Computed values

tantalum silver aluminum carbide (Ta4Ag3Al4C2) (space group Pm); DFT-r2SCAN; atomic volume 15 Å^3/atom
scandium tungsten oxide (Sc2WO6) (space group P-31m); DFT-r2SCAN; atomic volume 11 Å^3/atom
Y5CSe4 (space group I4/m); DFT-r2SCAN; atomic volume 23 Å^3/atom
zinc tin phosphide (ZnSnP2) (space group R-3m); r²SCAN+rVV10; atomic volume 23 Å^3/atom
NaGaS2 (space group C2/c); r²SCAN+rVV10; atomic volume 21 Å^3/atom
CaY6ZrCON6 (space group P4/mmm); r²SCAN+rVV10; atomic volume 14 Å^3/atom
Sc3Hf2Ni2Cu3Sn5 (space group C2); DFT-r2SCAN; atomic volume 19 Å^3/atom
CuMgSbO4 (space group Imma); DFT-r2SCAN; atomic volume 12 Å^3/atom
barium bismuth arsenide (Ba4Bi5As2) (space group P2/m); r²SCAN+rVV10; atomic volume 35 Å^3/atom
copper technetium oxide (CuTcO4) (space group Cmcm); DFT-r2SCAN; atomic volume 13 Å^3/atom
GdSb17As6TeS35 (space group P1); r²SCAN+rVV10; atomic volume 25 Å^3/atom
Na12Nb4O15(O2) (space group P1); DFT-r2SCAN; atomic volume 12 Å^3/atom
gadolinium copper zinc oxide (Gd7Cu16ZnO32) (space group P1); r²SCAN+U; atomic volume 11 Å^3/atom
Ba2NiF6 (space group I4/mmm); r²SCAN+U+rVV10; atomic volume 15 Å^3/atom
magnesium titanium vanadium oxide (MgTiVO4) (space group P4122); DFT-r2SCAN; atomic volume 11 Å^3/atom
Sc2Te2Se (space group P63/mmc); DFT-r2SCAN; atomic volume 29 Å^3/atom
potassium manganese selenide (KMnSe2) (space group I-42d); DFT-r2SCAN; atomic volume 28 Å^3/atom
KSr4P2I3 (space group Immm); DFT-r2SCAN; atomic volume 36 Å^3/atom
strontium copper oxide (SrCu2O4) (space group I41/a); r²SCAN+U; atomic volume 12 Å^3/atom
sodium calcium gadolinium fluoride (NaCa6GdF16) (space group P-6m2); PBE0; atomic volume 13 Å^3/atom
intermetallic Fe2CoSn (space group Cmcm); DFT-r2SCAN; atomic volume 14 Å^3/atom
LiTa2Se4 (space group Pmma); DFT-r2SCAN; atomic volume 20 Å^3/atom
beryllium selenide (BeSe) (space group P42/mnm); DFT-HSE06; atomic volume 18 Å^3/atom
intermetallic Ag2Cd3Al (space group P63/mmc); r²SCAN+rVV10; atomic volume 18 Å^3/atom
B20 NiSi (space group P213); DFT-r2SCAN; atomic volume 11 Å^3/atom; vs observed: NiSi (Pnma): volume 12.09 Å³/atom (diffraction)
La6TeO12 (space group R-3); DFT-r2SCAN; atomic volume 16 Å^3/atom
barium lanthanum nickel oxide (BaLa2NiO5) (space group P-421m); r²SCAN+U; atomic volume 15 Å^3/atom
BaSrNi4V4O16 (space group I-4c2); r²SCAN+U; atomic volume 12 Å^3/atom
intermetallic Ba3NiCu2 (space group Cmcm); DFT-r2SCAN; atomic volume 33 Å^3/atom
Ba2SrLa5Ga12 (space group Pmm2); r²SCAN+rVV10; atomic volume 27 Å^3/atom
Zr3Te4 (space group P63/m); r²SCAN+rVV10; atomic volume 30 Å^3/atom
intermetallic Lu7TiPt16Cu8 (space group P4/mmm); DFT-r2SCAN; atomic volume 16 Å^3/atom